First-principles data

trigonal CdLiRbO2 (P3m1, trigonal) | r2SCAN+D4 | reciprocal of the direction-averaged inverse hole effective mass 1.054 m₀
Ti3NbGa2N2 (P3m1) | DFT (PBEsol) (remark: without LO-TO splitting) | ω_max(Γ) 607 cm-1
tetragonal FeV5 (P4/mmm, tetragonal), constrained to the Ta5Fe lattice | DFT (r2SCAN) (remark: doubtful; without LO-TO splitting) | ω_max(Γ) 211 cm-1
monoclinic InSbTe4 (C2/m, monoclinic) | optB88-vdW (remark: without LO-TO splitting) | ω_max(Γ) 136 cm-1
SrOs2O6 (P-31m) | SevenNet-l3i5 (machine-learned potential) | formation energy -1.49 eV atom⁻¹
Hf4CO3 (Pm-3m) | SevenNet-l3i5 (machine-learned potential) | aggregate compressional wave velocity V_P 5.520 km s⁻¹ | v_t (polycrystal) 2.215 km s⁻¹ | Debye temperature from elastic constants 325.6 K
rhombohedral BiNaSSe (R3m, rhombohedral) | DFT (r2SCAN) | formation energy -0.87 eV atom⁻¹
InAl7N5As3 (Pm) | DFT (PBEsol) | G_VRH 47.61 GPa | Hill Young's modulus E_H 124.9 GPa | ω_max(Γ) of the simulation cell 708.6 cm-1 | polycrystalline Poisson's ratio ν (Hill average) 0.312 | Vickers hardness (empirical model) 7.189 GPa | aggregate compressional wave velocity V_P 6.458 km s⁻¹
orthorhombic SiC (Imm2, orthorhombic) | WC | theoretical direct gap E_g,dir 1.566 eV [experiment: SiC (cubic, F-43m): smallest direct gap 6.0 eV (300 K)]
rhombohedral Zr3CN (R-3, rhombohedral) | BLYP (remark: doubtful: it includes the strain energy of another functional's geometry) | formation energy -1.04 eV atom⁻¹
rhombohedral Al2Ga2BSb5 (R3m, rhombohedral) | PET-OMAD-S (machine-learned potential) | bulk modulus B_0 55 GPa
V5Ru (Cmmm), +1.5% biaxial strain in the (100) plane | hybrid DFT (HSE06) | mean atomic volume 13.0 Å³/atom
trigonal AlIn2P2As (P-3m1, trigonal) | PET-OMat-S (machine-learned potential) | elastic stiffness c44 33.92 GPa | polycrystalline Poisson's ratio ν (Hill average) 0.322 | aggregate compressional wave velocity V_P 4.595 km s⁻¹ | v_t (polycrystal) 2.352 km s⁻¹ | Debye temperature from elastic constants 287.7 K
tetragonal ZnRu4La2Si3 (P-4m2, tetragonal) | hybrid DFT (HSE06) | DOS within ~0.2 eV of E_F 0.314 states/eV per atom
c-HfO2 | hybrid DFT (HSE06) | theoretical direct gap E_g,dir 5.413 eV [experiment: HfO2 (monoclinic, P21/c): smallest direct gap 5.61 eV (powder, 300 K, diffuse reflectance)]
tetragonal GeAs (I4mm, tetragonal) | DFT (r2SCAN) | DOS within ~0.4 eV of E_F 0.245 states/eV per atom | ω_max(Γ) of the simulation cell 240.3 cm-1
trigonal Ag3RbTeSe (P3m1, trigonal) | hybrid DFT (HSE06) | mean atomic volume 36.0 Å³/atom
wurtzite-stannite CdCu2SiS4 | DFT (r2SCAN) | a-axis length 7.611 Å | length of lattice vector b 6.440 Å | c-axis length 6.239 Å | ρ 4.299 g/cc | average nearest-neighbor distance 2.231 Å | distance from cadmium to the closest atom in its first coordination shell 2.537 Å [experiment: a = 7.6, b = 6.48, c = 6.25 Å (diffraction, on the paper's own axes), density 4.27 g/cm³ (orthorhombic, X-ray density)]
rhombohedral Al2ScCNO (R-3m, rhombohedral) | M11 (remark: doubtful: the k-mesh, or the interpolation on it, may be too coarse) | theoretical band gap 7.94 eV
hexagonal HgO (P63mc, hexagonal) | r2SCAN+SOC (remark: doubtful: so small a gap may close between the k-points) | theoretical band gap 0.05 eV [experiment: HgO (Pnma): band gap 2.19 eV (photoconductivity)]
ZrTiSi (I4/mmm), +1.2% biaxial strain in the (001) plane | PET-OMat-S (machine-learned potential) | frequency of the lowest Γ-point optical mode (negative values denote imaginary frequencies) 131.7 cm-1
In2BP3 (I-4m2), -1.2% biaxial strain in the (001) plane | PET-OMAD-S (machine-learned potential) | mean atomic volume 19.7 Å³/atom
tetragonal AlNi4Ru2Ge5 (I4/mmm, tetragonal) | SevenNet-0 (machine-learned potential) (remark: doubtful: the cell and its end members may not have kept one structure) | alloy formation enthalpy from the P4/mmm parent compounds RuNi2Al3 and RuNi2Ge3 10.83 meV per atom
ScZrCdZn (P4mm) | DFT (r2SCAN) | formation energy -0.29 eV atom⁻¹